B2 YZn [Pm-3m], +2% biaxial strain in the (001) plane / DFT (r2SCAN) / ρ_ph(300 K) in the ab plane: 37.65 μΩ·cm / phonon-induced electrical resistivity in the c direction at 300 K: 52.37 μΩ·cm / EPC constant λ: 0.582 / average distance an electron travels between collisions at 300 K: 3.082 nm; vs measured: unstrained YZn (β' (ordered beta-brass type), Pm-3m): resistivity = 30 μΩ cm (single crystal, 298 K, approximate value)
Ti2InC [P63/mmc] / DFT-PBEsol / ρ_ph(300 K) in the ab plane: 8.547 μΩ·cm / phonon-induced electrical resistivity in the c direction at 300 K: 38.49 μΩ·cm / EPC constant λ: 0.127 / average distance an electron travels between collisions at 300 K: 18.71 nm; vs measured: resistivity = 20 μΩ cm (300 K), resistivity = 20 μΩ cm (polycrystal, 295 K)
4H-elemental silver [P6_3/mmc, no. 194], P = 5 GPa / DFT-PBEsol / ρ_ph(300 K) in the ab plane: 1.677 μΩ·cm / phonon-induced electrical resistivity in the c direction at 300 K: 1.549 μΩ·cm / EPC constant λ: 0.120 / average distance an electron travels between collisions at 300 K: 53.11 nm; vs measured: Ag (Fm-3m) at ambient pressure: resistivity = 1.62 μΩ cm (bulk), resistivity = 1.63 μΩ cm (bulk), electron–phonon coupling constant = 0.11 (tunnelling)
AlB2-type TaB2 [P6/mmm] / DFT (r2SCAN) / ρ_ph(300 K) in the ab plane: 11.59 μΩ·cm / phonon-induced electrical resistivity in the c direction at 300 K: 11.49 μΩ·cm / EPC constant λ: 1.104 / average distance an electron travels between collisions at 300 K: 5.640 nm; vs measured: resistivity = 14 μΩ cm (295 K, handbook value), resistivity = 33 μΩ cm (298 K)
Zr2CN [P-3m1, no. 164] / DFT (r2SCAN) / ρ_ph(300 K) in the ab plane: 40.21 μΩ·cm / phonon-induced electrical resistivity in the c direction at 300 K: 20.82 μΩ·cm / EPC constant λ: 0.563 / average distance an electron travels between collisions at 300 K: 5.310 nm
MoP [P-6m2] / DFT-PBEsol / ρ_ph(300 K) in the ab plane: 11.49 μΩ·cm / phonon-induced electrical resistivity in the c direction at 300 K: 8.297 μΩ·cm / EPC constant λ: 0.266 / average distance an electron travels between collisions at 300 K: 11.23 nm / softest optical mode frequency at q = 0 (negative if unstable): 409.9 cm⁻¹
L10 TiGa [P4/mmm, no. 123] / DFT-PBEsol / ρ_ph(300 K) in the ab plane: 12.76 μΩ·cm / phonon-induced electrical resistivity in the c direction at 300 K: 28.41 μΩ·cm / EPC constant λ: 0.351 / average distance an electron travels between collisions at 300 K: 6.596 nm